Ge4SSeTe2 in Pm
functional: PBEsol
hole eff. mass (directional harmonic avg.): 0.220 mₑ

CuZnO2 in P3m1
functional: MACE-MPA-0 (machine-learned potential)
remark: without LO-TO splitting
highest optical phonon frequency at Γ: 441 cm-1

Cu2ZnSnS4 in I-42m, +1.5% uniaxial strain along [001], other dimensions held
functional: PBE
E(ε) − E(0): 1.152 meV atom⁻¹
stress along the uniaxial loading direction (positive for tension): 1.343 GPa

TiO2 in P42/mnm, on the lattice of SnO2
functional: B3LYP
computed direct band gap: 3.215 eV
measured: unstrained TiO2 (rutile, P42/mnm): smallest direct gap 3.2 eV

hafnium tantalum titanium silicide HfTaTi2Si4 in Pmmm, at 12 GPa
functional: PBEsol
longest center-to-vertex distance in the Ta coordination polyhedron: 2.793 angstrom
relative volume change: -7.027 %

Cu3In4 intermetallic in I4/mmm, +3% biaxial strain in the (100) plane, other dimensions held
functional: PBEsol
D(E) averaged from about 0.2 eV below to about 0.2 eV above EF: 0.372 states/eV per atom
E(ε) − E(0): 12.51 meV atom⁻¹
mean in-plane stress σ∥ (positive = tensile): 3.277 GPa

LiRu6P4 in P-6m2
functional: LDA
D(E) averaged from about 0.4 eV below to about 0.4 eV above EF: 0.574 states/eV per atom

Si, nanosheet
functional: PBEsol
remark: without LO-TO splitting
highest optical phonon frequency at Γ: 592 cm-1

Sb2STe2, nanosheet
functional: r²SCAN
remark: doubtful
hole eff. mass (directional harmonic avg.): 3.575 mₑ

titanium bismuth iron oxide TiBi2FeO6 in C2/m
functional: SCAN
remark: doubtful
net magnetic moment μ: 0.4 μ_B/atom

lanthanum zinc silicide LaZn3Si2 in P6/mmm, started as P6/mmm
functional: PBE
formation energy per atom: -0.2 eV per atom

HgSiNP in P3m1, +0.75% uniaxial strain along [11-20]
functional: PBE
atomic volume: 18 Å³ per atom

ordered Hg0.5Zn0.5Te in R3m
functional: PBE+D4
lowest optical-branch frequency at the BZ center (negative for an imaginary mode): 44.44 cm-1

ordered GaSe0.5S0.5, nanosheet, -0.5% biaxial strain in its plane
functional: RPBE
E(ε) − E(0): -0.147 meV atom⁻¹
average in-plane stress σ2D (+ tensile, − compressive): -0.438 N/m

corundum V2O3, -1% biaxial strain in the (10-10) plane
functional: MACE-MPA-0 (machine-learned potential)
atomic volume: 11 Å³ per atom
measured: unstrained V2O3 (R-3c): volume 9.88 Å³/atom (diffraction)

yttrium scandium aluminum nitride YScAlN3 in P3m1
functional: PBE
computed bandgap energy: 0.4 eV

ordered Ge0.1Si0.9 in R3m
functional: PET-OMAD-S (machine-learned potential)
B0: 86 GPa

Ge2Au2Te5 in P-3m1
functional: rVV10
atomic volume: 27 Å³ per atom

manganese cobalt zinc antimonide Mn3Co6Zn2Sb in P-3m1
functional: PBEsol
remark: doubtful: it includes the strain energy of another functional's geometry
formation energy per atom: 0.0 eV per atom

tungsten manganese boride W3Mn3B4 in Amm2, +3% uniaxial strain along [001]
functional: optB86b-vdW
net magnetic moment μ: 0.5 μ_B/atom

ThPb3 in Pm-3m
functional: SevenNet-0 (machine-learned potential)
formation energy per atom: -0.3 eV per atom

cesium thallium chloride CsTlCl3 in Fm-3m, +1% uniaxial strain along [110]
functional: r²SCAN
E(ε) − E(0): 0.079 meV atom⁻¹
stress along the uniaxial loading direction (positive for tension): 0.121 GPa

ordered ZnS0.5Se0.5 in P3m1, +3% biaxial strain in the (0001) plane
functional: PET-OMat-S (machine-learned potential)
atomic volume: 23 Å³ per atom

GaBNP in P3m1, at 10 GPa
functional: WC
remark: without LO-TO splitting
highest optical phonon frequency at Γ: 960 cm-1

ScSb3Se3Te3 in Cm, at 3 GPa
functional: PBE
lattice parameter a: 13.98 angstrom
b lattice parameter: 3.986 angstrom
cell length c: 10.00 angstrom
mass per unit volume: 6.139 g/cm³
mean nearest-neighbour (NN) spacing: 2.763 angstrom
min. Sb–1NN distance: 2.719 angstrom

RhNiAl2 intermetallic in P4/mmm
functional: PBE
B0: 176 GPa

nitratine (NaNO3) in R-3c, at 6 GPa
functional: LDA
remark: doubtful
hole eff. mass (directional harmonic avg.): 6.551 mₑ

strontium cadmium iron oxide Sr2CdFeO4 in I4/mmm
functional: PBEsol
remark: without LO-TO splitting
highest optical phonon frequency at Γ: 526 cm-1

ordered PbS0.5Te0.5 in C2
functional: r²SCAN
remark: doubtful: it includes the strain energy of another functional's geometry
formation energy per atom: -0.6 eV per atom

Mo3RuCN3 in P3m1
functional: PBEsol
D(E) averaged from about 0.2 eV below to about 0.2 eV above EF: 0.629 states/eV per atom

BaSrNbTiO6 in P4mm, +2.4% biaxial strain in the (001) plane, other dimensions held
functional: PBEsol
computed bandgap energy: 0.0 eV

MnTe in P63/mmc, +2% biaxial strain in the (11-20) plane
functional: PBE
remark: doubtful
D(E) averaged from about 0.2 eV below to about 0.2 eV above EF: 0.271 states/eV per atom